Computed values

A 2D form of ordered SnS0.5Se0.5 [Amm2] (2 layers thick) was studied in HSE06@PBE (remark: doubtful), where its ionization energy equals 4.54 eV.

Neutral hydrogen at an interstitial site (H_{i}) in zinc-blende CdO (32-atom supercell, O-rich conditions) was studied in PBE+D3(BJ) (remark: doubtful: it includes the strain energy of another functional's geometry), where its defect formation energy equals -0.30 eV.

Within rev-vdW-DF2, an iron-for-hafnium substitution (Fe_{Hf}) in HfSnS4 [P-3m1] (1/4 substitution) is found to have a net spin moment of the cell of 1.999 μB and a largest spin moment on one atom of 1.826 μB.

Bi substituting for Ge in GeSi4C [P3m1] (1 in 4) was studied in SCAN, where its density of states within about 0.4 eV of the Fermi level equals 0.158 states/eV per atom.

the (100) Sr2HfTiO6 surface [I4/m] (8.5 Å thick film) was studied in DFT (PBE), where its mean distance to the nearest neighbour equals 2.057 Å, its distance between the film's outermost nuclei equals 7.721 Å and its shortest distance between two atoms equals 1.770 Å.

A carbon-for-phosphorus substitution (C_{P}) (next to 1 Mo, 3 Ta and 2 W) in TaWMoP3 [Cm] (x_C = 11.1%) was studied in vdW-DF-C09, where its density of states within about 0.4 eV of the Fermi level equals 0.406 states/eV per atom.

Measurements on AgGaTe2 (I-42d) find a longitudinal speed of sound of 2.99 km/s and a Debye temperature of 182 K (calorimetric, low-temperature heat capacity). AgGaTe2 [I-42d] was studied in DFT (r2SCAN), where its elastic constant C44 equals 24.75 GPa, its Poisson's ratio (Hill average) equals 0.328, its longitudinal speed of sound in a polycrystal equals 3.472 km/s, its transverse speed of sound in a polycrystal equals 1.759 km/s and its elastic Debye temperature equals 187.5 K.

CsCl-type CoAl was studied in DFT (PBE), where its density of states within about 0.2 eV of the Fermi level equals 0.443 states/eV per atom and its mean Fermi velocity equals 3.065 10⁵ m/s.

Nb2Cd3Sb4 [P-43m] was studied in DFT (LDA), where its density of states within about 0.4 eV of the Fermi level equals 0.712 states/eV per atom.

Co3AlFe2 [P-3m1] was studied in WC, where its volume equals 11.3 Å³/atom.

Within AM05, the (110) surface of LaB6 [Pm-3m] (11.7 Å film) is found to have a density of states within about 0.2 eV of the Fermi level of 0.207 states/eV per atom.

ScGa3N4 [Pm-3m] was studied in DFT (PBEsol) (remark: doubtful: it includes the strain energy of another functional's geometry), where its energy of mixing from ScN and GaN in the Fm-3m structure equals 81.28 meV/atom.

the (100) LaNi2B2C surface [I4/mmm] (5.7 Å thick film) was studied in DFT (PBE), where its mean distance to the nearest neighbour equals 1.862 Å, its distance between the film's outermost nuclei equals 3.987 Å and its shortest distance between two atoms equals 1.462 Å.

A sheet of BAs [P63/mmc] (4 layers) was studied in rev-vdW-DF2, where its mean distance to the nearest neighbour equals 1.956 Å and its mean spacing of the layers equals 3.677 Å.

Within DFT (PBE), a neutral nitrogen vacancy (V_{N}) in Ti4Al2CN [P-3m1] (32-atom simulation cell, with respect to the elemental phases) is found to have a defect formation energy of 4.60 eV.

As substituting for N (next to 1 Hf and 5 Ti) in HfTi3N2 [Amm2] (1 in 8) was studied in DFT (PBEsol), where its density of states within about 0.4 eV of the Fermi level equals 0.516 states/eV per atom.